Calculated properties

Compound, Space group, System, Functional, Remark, Result, observed
orthorhombic AlGa3Sb2As2, No. 38, -, DFT (r2SCAN), -, hole effective mass mh* harmonically averaged over directions 0.117 m_e; formation energy referenced to the Cmmm phases of Al2SbAs and Ga2SbAs 5.301 meV atom⁻¹, -
orthorhombic Ta2O5, No. 59, "Al-for-Ta substitution, with 6.25% aluminum", hybrid DFT (HSE06), "doubtful: the moment doesn't fit the electron count, so bands are partly filled on this k-mesh", calculated largest energy gap near the Fermi level 2.065 eV; calculated ε(lowest unoccupied) − ε(highest occupied) 0.000 eV; total spin moment ms of the cell 1.5 Bohr magnetons; highest spin magnetic moment among all atomic sites 0.920 Bohr magnetons, undoped Ta2O5 (phase not stated): band gap = 3.9 eV
rhombohedral CdZn6Te7, No. 160, "Cl-for-Te substitution (site 6 of 7), with 14.3% chlorine", hybrid DFT (HSE06), -, calculated largest energy gap near the Fermi level 0.698 eV; calculated ε(lowest unoccupied) − ε(highest occupied) 0.000 eV, -
triclinic LiInI4O12, No. 2, "two-dimensional crystal, layer count 2", r2SCAN+D3(BJ)-ATM, -, cleavage energy 0.54 J/m2, -
cubic Sr2SnBiO6, No. 225, -, TPSS, -, volume per atom 15.2 Å^3/atom, -
monoclinic ordered In0.2Ga0.8As(010), No. 8, 4.1-Å-thick slab, DFT (PBEsol), -, E_surf 0.53 J/m2, -
orthorhombic HfNb2B4, No. 71, -, DFT (PBEsol), -, density of states N(E) averaged over approximately EF ± 0.4 eV 0.175 states/eV per atom, -
tetragonal TiTaCo2(110), No. 123, 8.0-Å-thick slab, MS0, -, electron work function 4.32 eV, -
monoclinic Na2CN2(100), No. 12, 11.8-Å-thick slab, DFT (PBEsol), -, E_surf 0.60 J/m2, -
Mo2SeS3, Pm, "sheet, 1 layer", GW (G0W0@PBEsol), -, calculated electronic band gap 2.56 eV, "Mo2SeS3 (alloy, P63/mmc): optical gap = 1.79 eV (1 layer, photoluminescence)"
tetragonal SrTiO3, -, "Ba-for-Ti substitution, 1-in-8 replacement", rVV10, doubtful: it includes the strain energy of another functional's geometry, substitution energy E_sub 9.44 eV, -
Zn2Ge3O8, -, "(100)-cut slab, ca. 10 Å thick, in the ordered crystal's own setting", hybrid DFT (HSE06), -, calculated electronic band gap 4.53 eV, -
monoclinic HgPb2Br4(001), No. 12, 21.7-Å-thick slab, DFT (PBEsol), -, calculated minimum direct band gap 1.750 eV, -
monoclinic Hf2NbVN4(010), No. 8, 7.8-Å-thick slab, SevenNet-l3i5 (machine-learned potential), -, E_surf 2.17 J/m2, -
monoclinic Mg4Pt5Sn6, No. 8, "neutral Mg-on-Pt antisite (site 4 of 5), 45-atom supercell", DFT (PBEsol), -, density of states N(E) averaged over approximately EF ± 0.4 eV 0.388 states/eV per atom, -
orthorhombic BiF2Cl(001), No. 63, 14.3-Å-thick slab, optB86b-vdW, -, calculated minimum direct band gap 3.383 eV, -
tetragonal ZrTaC2(100), No. 129, 8.0-Å-thick slab, MS1, -, calculated electronic band gap 0.00 eV, -
trigonal BaRuV2O8(10-10), No. 164, 4.8-Å-thick slab, DFT (r2SCAN), -, electron affinity (EA) 5.08 eV, -
Heusler TiCu2In, -, "neutral vacant Cu site, 32-atom supercell", DFT (r2SCAN), -, density of states N(E) averaged over approximately EF ± 0.4 eV 0.474 states/eV per atom, -
triclinic Sr4Ni4SbAs3N2, No. 1, -, DFT (r2SCAN), -, mean Sb–neighbor distance (3 nearest neighbors) 2.529 Å, -
hexagonal Sc4C2SSe(11-20), No. 187, 3.4-Å-thick slab, r2SCAN+SOC, -, electron affinity (EA) 2.79 eV, -
Sr4CaO5, I4/m, "(110) surface, 16.9 Å film", hybrid DFT (HSE06), -, ionization potential 4.20 eV, -
monoclinic Ag4SbAs3Se4, No. 6, -, DFT (r2SCAN), -, ρ_calc 5.698 g/cm^3; average nearest-neighbor distance ⟨dNN⟩ 2.481 Å; lattice parameter a 6.207 Å; b-axis length 4.121 Å; c-axis lattice parameter 12.46 Å; lattice angle β of the conventional cell 90.10 °, -
GaSF, -, two-dimensional crystal, hybrid DFT (HSE06), -, ionization potential 9.34 eV, -